Calculated properties

Pb2CdSnTe4 in R3m, under uniaxial strain of -1.5% in the [0001] direction by hybrid DFT (HSE06) -> stress along the uniaxial loading direction (positive for tension) -0.617 GPa
NbMn8Co3 in P3m1 by DFT (r2SCAN) (remark: doubtful) -> mean atomic volume 13.3 Å3/atom
FeCo2Ga3 in P4/mmm, biaxial ε∥ = +3%, (001) plane by SevenNet-0 (machine-learned potential) -> total energy per atom referenced to zero strain 10.58 meV atom⁻¹, mean in-plane stress σ∥ (positive = tensile) 4.647 GPa
InMnOSe in P4/nmm by PBEsol+DMFT -> calculated band gap 0.00 eV
C18H12P4 in P-1 by DFT (LDA) (remark: doubtful: it includes the strain energy of another functional's geometry) -> E_f 0.24 eV/atom
Pt6NiBi in P4/mmm by HSE03 (remark: doubtful: the run may have ended in a false, metastable or unconverged electronic or spin state) -> net spin moment 0.27 Bohr magnetons per atom
CuCl2 (copper(II) chloride), freestanding sheet by r2SCAN+D4 -> net spin moment 0.33 Bohr magnetons per atom
Zr3MoC4 in I4/mmm, on the lattice of Ti3MoC4 by r2SCAN+SOC -> density of electronic states g(E) within roughly 0.2 eV on either side of the Fermi level 0.291 states/eV per atom
C8H18N2Te4 in C2/m by r2SCAN+D3(BJ) -> directional harmonic mean hole mass ⟨1/mh*⟩⁻¹ 1.101 m₀
orthorhombic molybdenum monoboride, biaxial ε∥ = +0.5%, (100) plane by DFT (LDA) -> density of electronic states g(E) within roughly 0.2 eV on either side of the Fermi level 0.465 states/eV per atom, mean Fermi velocity ⟨vF⟩ 5.629 10⁵ m/s
ordered Sn0.375Ge0.25Si0.375 in P3m1, 1 GPa by MGGAC -> density of electronic states g(E) within roughly 0.2 eV on either side of the Fermi level 0.122 states/eV per atom
CsRbZn2SbP in P-3m1 by DFT-PBEsol -> stiffness matrix element C44 13.59 GPa, Poisson's ratio (Voigt–Reuss–Hill average) 0.242, isotropic aggregate VP 3.530 km s⁻¹, shear sound speed (polycrystalline) 2.059 km s⁻¹, elastic Debye temperature θD 217.5 K
RhCo3Ni2 in Amm2, biaxial ε∥ = +2.4%, (001) plane by DFT-PBEsol (remark: doubtful) -> total energy per atom referenced to zero strain 15.03 meV atom⁻¹
CaSc2FeO6 in R-3 by sX-LDA -> largest atomic spin magnetic moment 3.065 μB
Y2MnZrS6 in R3, spins 120° spiral by DFT-PBEsol -> largest atomic spin magnetic moment 4.140 μB, ΔE vs. the calculation with initially parallel spins -15.09 meV per Mn atom
CsY5S8 in C2/m by hybrid DFT (HSE06) -> calculated minimum direct energy gap 3.268 eV
Cd6TiO8 in Fm-3m, 6 GPa by hybrid DFT (HSE06) -> electron effective mass 0.25 m₀
Pr2SeH4 in R-3m by DFT (r2SCAN) -> E_f -1.12 eV/atom
C4H3BrN2 in P21/c, 3 GPa by r2SCAN+D3(BJ) -> longest H–neighbour distance in the first coordination sphere 1.085 angstrom, change in cell volume -14.51 %
Al6NP3As2 in Pm by DFT-PBEsol -> E_f -0.54 eV/atom
IrAsTe in Pmn21 by DFT (r2SCAN) (remark: doubtful: the gap is so narrow that the bands may be inverted) -> directional harmonic mean hole mass ⟨1/mh*⟩⁻¹ 0.268 m₀
Ca2VO4 in I4/mmm, at the lattice parameters of Sr2VO4 by MVS -> net spin moment 0.14 Bohr magnetons per atom
cubic perovskite BaNbO3, 2 GPa by hybrid DFT (HSE06) -> mean atomic volume 13.4 Å3/atom [expt.: BaNbO3 (Pm-3m) at ambient pressure: volume 13.18 Å³/atom (diffraction)]
NiAs-type PtSb by TM -> mean atomic volume 20.4 Å3/atom [expt.: volume 20.20 Å³/atom (diffraction)]